Calculated properties

When a tetragonal ZrYN2(110) slab (#123) (4.7 Å thick layer) is calculated with PBEsol, the calculated E_gap is 0.00 eV.

We ran HSE06 on a hexagonal AlZr6As2(10-10) slab (#189) (19.0 Å thick layer) and found that its calculated E_gap is 0.00 eV.

When a 2D sheet of rhombohedral ScGeBiTe4 (#160) (1 ML) is calculated with HSE06, the calculated E_gap is 1.27 eV.

We ran r2SCAN on orthorhombic AlSbO4 (#30) and found that its calculated E_gap is 2.78 eV.

When rhombohedral Hf4TeS3H4Br4 (#160) is calculated with HSE06+D3, the calculated E_gap is 2.70 eV.

We ran HSE06 on a monoclinic AuLiS2(100) slab (#12) (10.1 Å thick layer) (remark: doubtful: two programs disagree under PBEsol) and found that its calculated E_gap is 1.39 eV.

When orthorhombic BiMnO4 (#65) is calculated with r2SCAN, the calculated E_gap is 0.00 eV.

We ran r²SCAN+rVV10 on the (001) surface of SrAgCrTe3 (P21/m) (9.4 Å film) and found that its calculated E_gap is 0.00 eV.

When Li2CO3 (P63/mmc) is calculated with DD-r²SCANH, the calculated E_gap is 8.40 eV. Experiment gives Li2CO3 (C2/c) an optical gap of 7.5 eV (roughly, between 7.1 and 7.6 eV by the onset's assumed shape, at 295 K, by reflection electron energy loss spectroscopy).

We ran DD-RSH-CAM on BaTa2Se6 (C2/m) and found that its calculated E_gap is 1.46 eV.

We ran HSE06 on an orthorhombic AlGa2PAs2(010) slab (#44) (5.9 Å thick layer) and found that its calculated E_gap is 1.05 eV.

We ran r2SCAN on the (10-10) surface of BaMgAu2Zn2 (P-3m1) (7.8 Å film) and found that its calculated E_gap is 0.00 eV.

When a tetragonal Al3NiPtRu(110) slab (#99) (4.3 Å thick layer) is calculated with HISS, the calculated E_gap is 0.00 eV.

When a film, in (100) orientation, of AlZn2Cu5 (thickness ≈ 7 Å, indexed as {110} in the underlying tetragonal cell, In substituted for the outermost Al) is calculated with HISS, the calculated E_gap is 0.00 eV.

We ran PBEsol+D3(BJ) on a tetragonal AgCs2Cl7(010) slab (#139) (3.8 Å thick layer) (remark: doubtful: the gap is so narrow that the bands may be crossed or inverted) and found that its calculated E_gap is 0.12 eV.

We ran TASK on Nb2SnO6 (C2/c) and found that its calculated E_gap is 2.42 eV. Measurements on it find an optical gap of 2.33 eV (roughly, with about 2.45 eV in most powders from a flux, at an unstated temperature, by diffuse reflectance).

We ran HSEsol on a film, in (111) orientation, of RhMn3 (t ≈ 8 Å, outermost Mn atoms replaced with Ir) and found that its calculated E_gap is 0.00 eV.

We ran PBEsol on the (100) surface of La4CoTe2 (I4/mmm) (9.7 Å film) and found that its calculated E_gap is 0.00 eV.

When a film, in (110) orientation, of V5Ti (~14 Å slab cut parallel to the {211} planes of the cubic parent structure) is calculated with HSE06, the calculated E_gap is 0.00 eV.

When monoclinic PbCO2Cl (#12) is calculated with HSE06, the calculated E_gap is 4.50 eV.

We ran HSEsol on monoclinic Ir2Sb2TeS (#4) and found that its calculated E_gap is 1.44 eV.

We ran HSE12s on the (101) surface of Ag2Zn2Sn (P4/mbm) (10.7 Å film) and found that its calculated E_gap is 0.00 eV.

We ran HISS on the (110) surface of Sn2OFBr (Cmme) (10.3 Å film) and found that its calculated E_gap is 3.29 eV.

We ran r2SCAN on orthorhombic Pt4YGe (#51) and found that its calculated E_gap is 0.00 eV.

We ran HSEsol on a tetragonal AgAuMg2Ba(100) slab (#107) (8.9 Å thick layer) and found that its calculated E_gap is 0.00 eV.

We ran HSE06 on a monoclinic Ni2TiHf(100) slab (#11) (9.5 Å thick layer) and found that its calculated E_gap is 0.00 eV.

When monoclinic Li8Ca2AsP3 (#6) is calculated with HSE06, the calculated E_gap is 1.68 eV.

We ran HSE06 on a monoclinic NiFe5(010) slab (#12) (3.6 Å thick layer) (remark: not the ground state) and found that its calculated E_gap is 0.00 eV.

When a monoclinic AgBO2(001) slab (#15) (9.5 Å thick layer) is calculated with LDA, the calculated E_gap is 1.91 eV.

When a tetragonal PtTe(101) slab (#131) (13.6 Å thick layer) is calculated with HSE06, the calculated E_gap is 0.52 eV. In the lab, bulk PtTe (R-3m) shows a band gap of 0 eV (a metal, no gap).

We ran HSE06 on a monoclinic GeO2(110) slab (#12) (11.3 Å thick layer) and found that its calculated E_gap is 3.51 eV. Experiment gives bulk GeO2 (rutile, P42/mnm) a band gap of 4.68 eV.

We ran PBEsol on the (001) surface of IrB (Pnma) (8.1 Å film) and found that its calculated E_gap is 0.00 eV.